DFT results

With HSE, we obtain for GaAlHfS<sub>5</sub> in P-3m1 a theoretical direct band gap of 1.75 eV.
Calculations on KZn₂(BO₃)Br₂ in R32 with HSE yield a theoretical direct band gap of 5.41 eV. Experimentally, it has an optical gap of 6.01 eV (UV absorption edge).
With r²SCAN+rVV10, we obtain for SrHfSe3 in Cmcm a theoretical direct band gap of 1.01 eV.
Calculations on Rb<sub>2</sub>K<sub>2</sub>BeAs<sub>2</sub> in R-3m with HSE yield a theoretical direct band gap of 1.45 eV.
Calculations on Hg<sub>2</sub>PdF<sub>4</sub> in Immm with HSE yield a theoretical direct band gap of 2.91 eV.
Calculations on Rb<sub>2</sub>(N<sub>3</sub>)I in P4/mbm with HSE yield a theoretical direct band gap of 5.44 eV.
With HSE, we obtain for Tc<sub>3</sub>O<sub>8</sub>F<sub>5</sub> in P-1 a theoretical direct band gap of 3.54 eV.
With HSE, we obtain for Na<sub>3</sub>PO<sub>3</sub>S in R3c a theoretical direct band gap of 5.25 eV.
With HSE, we obtain for YTiO<sub>2</sub>N in P6<sub>3</sub>/mmc a theoretical direct band gap of 2.21 eV.
Calculations on AuAlGeSe<sub>4</sub> in I-4 with HSE yield a theoretical direct band gap of 1.86 eV.
With HSE, we obtain for NbSe<sub>2</sub>Br<sub>2</sub> in P-1 a theoretical direct band gap of 1.78 eV.
Calculations on HgPt<sub>2</sub>S<sub>3</sub> in I-4m2 with HSE yield a theoretical direct band gap of 1.69 eV and a crystal density of 9.19 g/cc.
With HSE, we obtain for InSbSe<sub>3</sub> in R3m a theoretical direct band gap of 1.06 eV. As measured, InSbSe3 (Pnma) has a band gap of 0.92 eV (optical measurement).
With HSE, we obtain for NaNbO<sub>3</sub> in R3m a theoretical direct band gap of 4.86 eV. Experimentally, NaNbO3 (Pbcm) has a smallest direct gap of 4.45 eV (295 K, spectroscopic ellipsometry).
With r²SCAN+rVV10, we obtain for CsLuF<sub>4</sub> in Cmcm a theoretical direct band gap of 6.16 eV.
With HSE, we obtain for BiTeCl in P2<sub>1</sub>/m a theoretical direct band gap of 1.75 eV. Experiment gives BiTeCl (P63mc) a band gap of 0.77 eV (an absorption edge that doping may raise slightly, at 5 K, by infrared transmission, on thin flakes).